HSE06 predicts that Sr3SeTe2 (Immm, orthorhombic) has an E_f of -2.04 eV/atom.

PBEsol gives TaTcIrAl (F-43m, cubic) a bulk modulus K of 266 GPa.

HSE06+D3 gives a freestanding sheet of HgSe (mercury(II) selenide) (Pnma, orthorhombic) (layer count 3) a cleavage energy of 0.34 J m⁻².

PBEsol predicts that a (100)-oriented surface of PbSn4Se5 (C2/m, monoclinic) (12.2 Å thick film) (remark: doubtful: the cells may differ in a second way, such as a distortion that only some of them made, so their differences needn't come from the stated change) has an ionization potential of 4.96 eV.

HSE06 predicts that a neutral Sn vacancy (site 1 of 3) in Sr2CaZn3Sn4 (P-4m2) (30-atom cell, from the pure elements) (remark: doubtful: it includes the strain energy of another functional's geometry) has a formation energy of 0.72 eV.

HSE06 gives a tellurium dopant on an aluminum site (Te_Al) in C54 RuAl2 (1-in-32 replacement) (remark: doubtful: the moment doesn't fit the electron count, so bands are partly filled on this k-mesh) a calculated maximum bandgap in the neighbourhood of the Fermi energy of 0.301 eV, a calculated energy separation between the highest filled and lowest empty states of 0.000 eV, a net spin magnetisation per cell of 1.25 Bohr magnetons and a largest on-site spin moment of 0.223 Bohr magnetons. Measurements on undoped RuAl2 (Fddd) find a band gap of 0.3 eV (polycrystal, 95% dense, Arrhenius fit of resistivity above 500 K).

SCAN gives a (110)-oriented surface of GaTaO4 (gallium orthotantalate) (C2/m, monoclinic) (3.6 Å thick film) a calculated Eg^dir of 4.328 eV.

HSE06 gives a freestanding sheet of TeSe2 (remark: doubtful: the cell's symmetry or starting geometry may have kept it from a lower structure) a calculated maximum bandgap in the neighbourhood of the Fermi energy of 2.038 eV and a calculated energy separation between the highest filled and lowest empty states of 2.038 eV.

mBEEF predicts that a (001)-oriented surface of SrRhAs (P2_13, cubic) (13.0 Å thick film) has an electronic density of states near the Fermi level (within about 0.2 eV) of 0.485 states/eV per atom.

r2SCAN predicts that a sulfur dopant on an oxygen site (S_O) (4-fold site) in HgWO4 (mercuric tungstate) (C2/c, monoclinic) (1-in-16 replacement) has a substitution energy E_sub of 2.54 eV.

optB88-vdW gives Mo substituting for W (next to 2 S and 4 Se) in W3ReSSe7 (P1) (1 in 6) (remark: doubtful: it includes the strain energy of another functional's geometry) a substitution energy E_sub of -0.43 eV.

MACE-MPA-0 (machine-learned potential) gives CsRbAg6TeS3 (Cm, monoclinic) a modulus of rigidity (Hill average) of 6.04 GPa, a polycrystalline Young's modulus (Hill) of 15.65 GPa, a highest phonon frequency at q = 0 for the cell used in the calculation of 342.4 cm^-1, a CsRbAg6Te4–CsRbAg6S4 mixing energy (C2/m endmembers as reference) of 1.428 meV/atom, a VRH Poisson's ratio of 0.296 and a polycrystalline longitudinal elastic wave velocity vl of 2.152 km s⁻¹.

PBEsol predicts that a (100)-oriented surface of ScHf2Zn9 (C2/m, monoclinic) (12.5 Å thick film) has an electronic density of states near the Fermi level (within about 0.2 eV) of 0.654 states/eV per atom.

OFR2 predicts that a tin dopant on a gallium site (Sn_Ga) in TaV2Ga (P4/mmm, tetragonal) (25% Sn doping) has an electronic density of states near the Fermi level (within about 0.4 eV) of 0.873 states/eV per atom.

LDA gives CsZnCdBO3Cl2 (R3, rhombohedral) (remark: doubtful: it includes the strain energy of another functional's geometry) an E_f of -1.95 eV/atom.

HISS predicts that a (100)-oriented surface of Pb2CdS3 (Imm2, orthorhombic) (4.2 Å thick film) has an ionization potential of 5.87 eV.

r2SCAN gives Y6NiPt3Ag6 (P-6, hexagonal) an electronic density of states near the Fermi level (within about 0.4 eV) of 0.561 states/eV per atom and an Y3Pt2Ag3–Y3Ni2Ag3 mixing energy (P-62m endmembers as reference) of 2.678 meV/atom.

HSE06 predicts that an aluminum dopant on a zinc site (Al_Zn) (5-fold site) in Sr2ScPt4Zn3 (C222, orthorhombic) (1-in-9 replacement) has an electronic density of states near the Fermi level (within about 0.4 eV) of 0.344 states/eV per atom.

PBEsol gives a (100)-oriented surface of KFeAs (P4/nmm, tetragonal) (3.8 Å thick film) a total magnetic moment per atom of 0.63 μ_B/atom.

optPBE-vdW gives the (11-20) surface of Ca2LuSbO6 (R-3) (8.6 Å film) (remark: doubtful: it includes the strain energy of another functional's geometry) an E_surf of 1.33 J m⁻².

r2SCAN predicts that Cu2Sn2P3Sb (C2, monoclinic) has an E_f of -0.02 eV/atom.

PBEsol gives Sc4RuAg3 (P4/mmm, tetragonal) a bulk modulus K of 103 GPa.

LDA predicts that a sulfur dopant on a phosphorus site (S_P) (6-fold site) in KZn4P3 (R-3m, rhombohedral) (1-in-12 replacement) (remark: doubtful: it includes the strain energy of another functional's geometry) has a substitution energy E_sub of -0.44 eV.

LDA gives RuH (ruthenium monohydride) (Fm-3m, cubic) (remark: doubtful: it includes the strain energy of another functional's geometry) an E_f of -0.02 eV/atom.